crystal, symmetry, case, functional, remark, maximum zone-center phonon frequency (no LO-TO splitting) [cm⁻¹], experimental value
TaWGe4, P4/mmm, -, MACE-MPA-0 (machine-learned potential), without LO-TO splitting, 251, -
marcasite-type RuAs2, Pnnm, +2% biaxial strain in the (001) plane, DFT (PBEsol), without LO-TO splitting, 287, -
β-AgI, P63mc, at 2 GPa, DFT (PBEsol), without LO-TO splitting, 139, "AgI (P63mc): highest zone-centre phonon = 112 cm⁻¹ (nanostructure, Raman scattering)"
Ta2NbCN2, "P3m1, no. 156", -, DFT (PBEsol), without LO-TO splitting, 681, -
Ca2ZnN2, "I4/mmm, no. 139", -, DFT (PBEsol), without LO-TO splitting, 679, -
Cd4SeTe3, "P-4m2, no. 115", -, DFT (PBEsol), without LO-TO splitting, 171, -
wurtzite AlN, P63mc, -, MEAM (force field), without LO-TO splitting, 803, "AlN (F-43m): highest zone-centre phonon = 646 cm⁻¹ (film, infrared spectroscopic ellipsometry)"
NaInO2, "R-3m, no. 166", -, PET-OMAD-S (machine-learned potential), without LO-TO splitting, 465, -
B1 ZrN, -, -3% biaxial strain in the (001) plane, CHGNet 0.3.0 (machine-learned potential), without LO-TO splitting, 324, -
hcp Ag, -, started as hcp, DFT (PBEsol), without LO-TO splitting, 178, -
alpha-GeTe, -, "+3% biaxial strain in the (11-20) plane, other dimensions held", DFT-LDA, without LO-TO splitting, 133, "unstrained GeTe (rhombohedral, R3m): highest zone-centre phonon = 122 cm⁻¹ (A1 mode, Raman)"
TiTaCu2, "Fm-3m, no. 225", -, DFT (PBEsol), without LO-TO splitting, 236, -
KNa2CuO2, "I4mm, no. 107", -, DFT (PBEsol), without LO-TO splitting, 625, -
NaCl-type SnAs, -, at 1.5 GPa, PET-MAD-S 1.6 (machine-learned potential), without LO-TO splitting, 62, -
Sc2InYN4, "R-3m, no. 166", -, PET-OMAD-S (machine-learned potential), without LO-TO splitting, 627, -
orthorhombic PtSi, -, -, DFT (PBEsol), without LO-TO splitting, 411, -
KSnBi, P63mc, -, DFT-LDA, without LO-TO splitting, 156, -
scheelite-type BaWO4, I41/a, -, PET-OMAD-S (machine-learned potential), without LO-TO splitting, 910, "highest zone-centre phonon = 926 cm⁻¹ (scheelite, single crystal, 300 K, Raman scattering)"
Al3PAs2, "P3m1, no. 156", -1% biaxial strain in the (10-10) plane, DFT (PBEsol), without LO-TO splitting, 435, -
4H-Ge, "P63/mmc, no. 194", started as P63/mmc, PET-OMAD-S (machine-learned potential), without LO-TO splitting, 284, "Ge (diamond, Fd-3m): highest zone-centre phonon = 300.6 cm⁻¹ (Raman)"
YVO4, I41/amd, -, DFT (PBEsol), without LO-TO splitting, 902, highest zone-centre phonon = 891.1 cm⁻¹ (Raman)
ScGaAl2N4, "R3m, no. 160", -, PET-OMat-S (machine-learned potential), without LO-TO splitting, 738, -
IrCu, "P-6m2, no. 187", -, DFT (PBE), without LO-TO splitting, 233, -
KYO2, "R-3m, no. 166", -, DFT (PBEsol), without LO-TO splitting, 470, -
CuAu-ordered GaAlAs2, "P-4m2, no. 115", -, DFT (PBEsol), without LO-TO splitting, 368, -
LiH, "Fm-3m, no. 225", -, DFT (PBE), without LO-TO splitting, 590, highest zone-centre phonon = 592 cm⁻¹ (zone-centre TO phonon)
TaAl, P-3m1, -, EAM (force field), without LO-TO splitting, 219, -
HfZrNb2N4, "I-4m2, no. 119", -, DFT (PBEsol), without LO-TO splitting, 565, -
rhombohedral LaAlO3, -, at 4 GPa, DFT (PBEsol), without LO-TO splitting, 777, -
CaAuAs, "F-43m, no. 216", -, DFT-LDA, without LO-TO splitting, 218, -
Ir2RhPt, "I4/mmm, no. 139", -, SevenNet-l3i5 (machine-learned potential), without LO-TO splitting, 155, -
L12 PtCu3, -, -, r2SCAN meta-GGA, without LO-TO splitting, 233, -